{"compound": "rock-salt vanadium mononitride", "space_group": "Fm-3m", "method": "CHGNet 0.3.0 (machine-learned potential)", "remark": "doubtful: the cell's symmetry or starting geometry may have kept it from a lower structure", "K_0 [GPa]": 220, "experimental value": "VN (B1, Fm-3m): bulk modulus 268 GPa (film on MgO substrate, may not reflect bulk value)"}
{"compound": "hcp cobalt", "space_group": "P63/mmc", "system": "P = 10 GPa", "method": "GGA-PBEsol", "density of states N(E) averaged over approximately E_F ± 0.2 eV [states/eV per atom]": 0.824, "spin polarization around the Fermi energy [%]": -57.47, "largest on-site spin moment [μ_B]": 1.607, "experimental value": "Co (P63/mmc) at ambient pressure: ordered moment 1.71 μB (powder, for Co)"}
{"compound": "Ag3V", "space_group": "Pm-3m", "system": "+0.5% [111] uniaxial strain", "method": "MACE-MPA-0 (machine-learned potential)", "ΔE vs. the undeformed cell [meV/atom]": 0.131, "applied uniaxial stress (σ > 0 for tension) [GPa]": 0.473}
{"compound": "Au3SiSn3", "space_group": "Cm", "method": "GGA-PBEsol", "heat of formation [eV atom⁻¹]": -0.1}
{"compound": "CaLiSb", "space_group": "P4/nmm", "system": "(001) plane strained biaxially by +2%", "method": "HSE", "calculated direct band gap [eV]": 1.531}
{"compound": "arsenic", "space_group": "Pm-3m", "method": "GGA-PBEsol", "density of states N(E) averaged over approximately E_F ± 0.2 eV [states/eV per atom]": 0.405}
{"compound": "LaCu2", "space_group": "P6/mmm", "method": "GGA-PBEsol", "density of states N(E) averaged over approximately E_F ± 0.2 eV [states/eV per atom]": 0.606, "average v_F [10⁵ m/s]": 5.443}
{"compound": "Si3C", "space_group": "R3m", "system": "-2% uniaxial strain along [0001]", "method": "GGA-PBEsol", "remark": "doubtful: the k-mesh, or the interpolation on it, may be too coarse", "unit cell dimension a [angstrom]": 3.334, "ρ [g/cm³]": 2.817, "mean NN distance [angstrom]": 2.007, "smallest first-neighbour distance of carbon [angstrom]": 1.894, "longest C bond length in the first coordination shell [angstrom]": 1.996}
{"compound": "Sb2GaP2As", "space_group": "Cm", "method": "PET-OMat-S (machine-learned potential)", "lowest Γ-point phonon frequency excluding acoustic modes (imaginary reported as negative) [1/cm]": 33.31}
{"compound": "CdSe2Zn", "space_group": "P-4m2", "method": "AM05", "average electron effective mass [m₀]": 0.08}
{"compound": "NiAs-type nickel(II) selenide", "method": "GGA-PBEsol", "unit cell dimension a [angstrom]": 3.652, "lattice constant c [angstrom]": 5.106, "ρ [g/cm³]": 7.750, "mean NN distance [angstrom]": 2.465, "smallest first-neighbour distance of selenium [angstrom]": 2.465, "longest Se bond length in the first coordination shell [angstrom]": 2.465, "experimental value": "a = 3.67 Å (NiAs type), density 7.2 g/cm³ (hexagonal, 298 K)"}
{"compound": "Al3Ru", "space_group": "P-6m2", "method": "GGA-PBEsol", "cell volume per atom [Å³ per atom]": 15}
{"compound": "B2 CoGa", "method": "vdW-DF-C09", "density of states N(E) averaged over approximately E_F ± 0.2 eV [states/eV per atom]": 0.651, "average v_F [10⁵ m/s]": 2.638}
{"compound": "SrCoOTe", "space_group": "Cmcm", "method": "MACE-MPA-0 (machine-learned potential)", "remark": "doubtful: it relaxed to a cell whose proportions differ from the given one's by over 8%", "lowest Γ-point phonon frequency excluding acoustic modes (imaginary reported as negative) [1/cm]": -89.05}
{"compound": "Si2CGe", "space_group": "R3m", "system": "+1.5% uniaxial strain along [11-20]", "method": "revPBE", "density of states N(E) averaged over approximately E_F ± 0.2 eV [states/eV per atom]": 0.197}
{"compound": "GaIn3Sb4", "space_group": "Amm2", "method": "GGA-PBEsol", "unit cell dimension a [angstrom]": 4.540, "lattice parameter b [angstrom]": 9.090, "lattice constant c [angstrom]": 12.84, "ρ [g/cm³]": 5.649, "mean NN distance [angstrom]": 2.740, "smallest first-neighbour distance of antimony [angstrom]": 2.683}